We ran r2SCAN on HfMoN2 (P4/mmm) (remark: without LO-TO splitting) and found that its highest phonon wavenumber at q = 0 (without LO–TO splitting) is 486 cm^-1.
We ran PET-OMat-S (machine-learned potential) on orthorhombic InGaPAs (Pmm2) (remark: without LO-TO splitting) and found that its highest phonon wavenumber at q = 0 (without LO–TO splitting) is 306 cm^-1.
When cubic Sn3Ge5 (P-43m) is calculated with GFN1-xTB (tight binding), the B_0 is 67 GPa.
We ran HSE06 on MoPdSi2 (P21) and found that its calculated E_g is 0.00 eV.
When rhombohedral NiZnTi2O6 (R3) (-1% uniaxial strain along [1-100]) is calculated with SevenNet-0 (machine-learned potential), the atomic volume is 10.5 A^3/atom.
When hexagonal GeSb4Te7 (-1.2% biaxial strain in the (0001) plane) is calculated with rev-vdW-DF2, the atomic volume is 31.3 A^3/atom.
When orthorhombic PbHg2SeTe2 (Imm2) is calculated with LDA (remark: doubtful), the directionally averaged hole effective mass (harmonic mean) is 0.310 m_0.
When orthorhombic WPt2Si3 (Pmc21) is calculated with LDA (remark: doubtful: it includes the strain energy of another functional's geometry), the enthalpy of formation is -0.61 eV per atom.
When trigonal CrVMoN3 (P3m1) (at 4.5 GPa) is calculated with PBE (remark: doubtful), the magnetic moment is 0.20 μB per atom.
When cubic NiSe (F-43m) (on the lattice of CuSe) is calculated with PBEsol, the calculated E_g is 0.00 eV.
Experiment gives PbSnO3 (Fd-3m) at ambient pressure a band gap of 2.8 eV (powder, UV-vis diffuse reflectance). We ran GW (G0W0 from PBE) on cubic PbSnO3 (Pm-3m) (at 10 GPa) and found that its calculated E_g is 3.57 eV.
We ran PBEsol on a sheet of Hf2ZrS2Se4 (+2.25% uniaxial strain in its plane, at right angles to a shortest lattice vector) (remark: doubtful) and found that its electron effective mass m* is 0.36 m_0.
When ZnSiN2 (P-6m2) is calculated with PBE+D2, the density of states within about 0.2 eV of the Fermi energy is 0.273 states/eV per atom and the Fermi velocity averaged over the Fermi surface is 5.090 10⁵ m/s.
When tetragonal Sn2BiTaO6 (P4/mmm) is calculated with MACE-MPA-0 (machine-learned potential), the atomic volume is 15.4 A^3/atom.
We ran PBEsol on B2 MgLi (remark: without LO-TO splitting) and found that its highest phonon wavenumber at q = 0 (without LO–TO splitting) is 323 cm^-1.
When BiS2 (C2/m) is calculated with PBE+D3(BJ), the electron effective mass m* is 0.36 m_0.
We ran MS2 on trigonal RuMoCN (P3m1) and found that its density of states within about 0.2 eV of the Fermi energy is 0.513 states/eV per atom.
When monoclinic Cd2WMoO8 (P2) (+1.2% uniaxial strain along [001]) is calculated with PBE, the atomic volume is 13.1 A^3/atom.
We ran PET-MAD-S 1.6 (machine-learned potential) on tetragonal Ag2ClBr (P4/mmm) and found that its atomic volume is 21.5 A^3/atom.
When tetragonal ScBSe3 (I-4m2) (-1.5% biaxial strain in the (001) plane) is calculated with PBE, the lattice strain perpendicular to the (001) planes is 0.636 %.
As measured, ZnS (P63mc) has a = 3.814, c = 6.258 Å (hexagonal) and a density of 4.09 g/cm³ (wurtzite 2H, X-ray density). When 2H-ZnS is calculated with PBE, the cell parameter a is 3.846 Å, the length of lattice vector c is 6.307 Å, the mass density is 4.004 g/cm^3, the average nearest-neighbor distance ⟨d_NN⟩ is 2.358 Å, the smallest first-neighbour distance of sulfur is 2.358 Å and the distance from sulfur to the furthest atom in its first coordination sphere is 2.362 Å.
Experiment gives ScAlO3 (Pnma) at ambient pressure a volume of 9.30 Å³/atom (283 K, diffraction). When ScAlO3 (R32) (at 4 GPa) is calculated with MACE-MPA-0 (machine-learned potential), the atomic volume is 10.1 A^3/atom.
When a sheet of PbZnTe2 (+1% biaxial strain in its plane) is calculated with revPBE+D3(BJ), the calculated E_g is 1.33 eV.
We ran r2SCAN on LiBiZr2O6 (C2/m) (remark: doubtful) and found that its electron effective mass m* is 0.86 m_0.
When trigonal Ge3N4 (P31c) (+1% biaxial strain in the (0001) plane) is calculated with r2SCAN, the electron effective mass m* is 0.25 m_0.
We ran PET-MAD-S 1.6 (machine-learned potential) on orthorhombic W2MoSi6 (C222) (+1.6% biaxial strain in the (100) plane) and found that its energy relative to the unstrained structure is 8.863 meV per atom and its mean in-plane normal stress in the tension-positive convention is 6.699 GPa.
When tetragonal InScAl2N4 (P-42m) is calculated with PET-OMat-S (machine-learned potential) (remark: without LO-TO splitting), the highest phonon wavenumber at q = 0 (without LO–TO splitting) is 647 cm^-1.
When orthorhombic BaMnF4 (Cmc21) is calculated with PBE+U, the enthalpy of formation is -3.59 eV per atom.
We ran r2SCAN on hexagonal CuIn2SnO6 (P-6m2) (at 20 GPa) and found that its largest single-site spin moment (m_max) is 0.719 μB.
In the lab, LaScO3 (Pnma) shows a volume of 13.31 Å³/atom (diffraction). We ran PET-OMat-S (machine-learned potential) on orthorhombic LaScO3 (Pnma) and found that its atomic volume is 13.6 A^3/atom.
As measured, TiAl (γ, P4/mmm) has a bulk modulus of 111 GPa. We ran PBE on L10 TiAl and found that its B_0 is 114 GPa.
We ran MACE-MPA-0 (machine-learned potential) on Pb6SSe3Te2 (P3m1) and found that its G_H is 21.37 GPa, its modulus of elasticity (Hill average) is 54.81 GPa, its isotropic Poisson ratio (VRH) is 0.283, its polycrystalline longitudinal elastic wave velocity v_l is 3.008 km s⁻¹, its v_t (polycrystal) is 1.656 km s⁻¹ and its Debye characteristic temperature from elastic data is 174.2 K.